First-principles data

Sr₂Fe₃O₃S₂ (space group Pbam, No. 55) was studied in r2SCAN, where its total magnetic moment per atom equals 0.00 μB/atom.

Cs₂SnGeI₆ (space group Fm-3m, No. 225) was studied in r2SCAN, where its enthalpy of formation equals -0.99 eV per atom.

rubidium copper selenide (RbCu₄Se₃) (space group P4/mmm, No. 123) was studied in r2SCAN, where its bulk modulus B_0 equals 45 GPa.

strontium chromium oxide (SrCr₂O₄) (space group Cmcm, No. 63) was studied in r2SCAN+U, where its enthalpy of formation equals -2.55 eV per atom.

Within r2SCANh, Li7Ge2O6F3 (space group P-31m) is found to have a total magnetic moment per atom of 0.00 μB/atom.

Within r2SCAN+U, cobalt vanadium oxide (CoV₂O₄) (space group I4₁/amd, No. 141) is found to have a V/N of 10.7 A^3/atom.

Rb2GeTeO6 (space group R3) was studied in HSE06, where its computed band-gap energy equals 4.58 eV.

Within r2SCAN, GdIr3 (space group Pm-3m) is found to have a V/N of 16.6 A^3/atom.

Within HSE06, CaAs2O6 (space group P-31m) is found to have a computed band-gap energy of 5.78 eV.

MgMn₃AsCl₅ (space group P2₁/m, No. 11) was studied in r2SCAN+U+rVV10, where its total magnetic moment per atom equals 0.00 μB/atom.

BiBO3 (space group P6322) was studied in r2SCAN+rVV10, where its enthalpy of formation equals -2.00 eV per atom.

Ti2MoAl (space group F-43m) was studied in PBE, where its enthalpy of formation equals -0.13 eV per atom.

intermetallic TiNi₆Ga (space group P4/mmm, No. 123) was studied in r2SCAN, where its V/N equals 11.2 A^3/atom.

Lu2BiO2 (space group I4/mmm) was studied in r2SCAN, where its total magnetic moment per atom equals 0.00 μB/atom.

Within PBE, jervisite (NaScSi₂O₆) is found to have a computed smallest direct gap of 5.14 eV.

Chevrel-phase lead molybdenum sulfide (compare: mixture) was studied in RPBE, where its V_0 (RPBE) equals 20.03 A^3/atom, its RPBE formation energy equals -0.612 eV per atom and its highest RPBE on-site magnetic moment equals 0.00 Bohr magnetons. Experimentally, it has a volume of 18.63 Å³/atom (diffraction).

AgZnAs (space group F-43m) was studied in HSE06, where its enthalpy of formation equals -0.04 eV per atom.

gallium chromium sulfide (Ga₂CrS₄) (space group C2/m, No. 12) was studied in r2SCAN+rVV10, where its density equals 3.77 g/cm3, its energy above the lowest-energy combination of other phases equals 61 meV/atom and its cohesion energy equals 4.00 eV per atom. When Ga2CrS4 (spinel, Fd-3m) is measured, the density is 4.31 g/cm³ (X-ray density).

TaNbO₄Cl₂ (space group P2₁/m, No. 11) was studied in r2SCAN+rVV10, where its bulk modulus B_0 equals 60 GPa.

Within r2SCAN, BaCu2SnS4 (space group Ama2) is found to have an enthalpy of formation of -0.97 eV per atom.

NaVSiO₅ (space group Cc, No. 9) was studied in r2SCAN, where its enthalpy of formation equals -2.63 eV per atom.

thorium tin arsenide (ThSnAs₂) (space group P4/mmm, No. 123) was studied in PBE, where its V/N equals 27.2 A^3/atom.

rubidium terbium zinc sulfide (RbTbZn₂S₄) (space group P-3m1, No. 164) was studied in r2SCAN+rVV10 (remark: 4f moments left out), where its total magnetic moment per atom equals 0.00 μB/atom.

Within HSE06, NOI (nitrosyl iodide) (space group C2/m, No. 12) is found to have a computed smallest direct gap of 1.75 eV.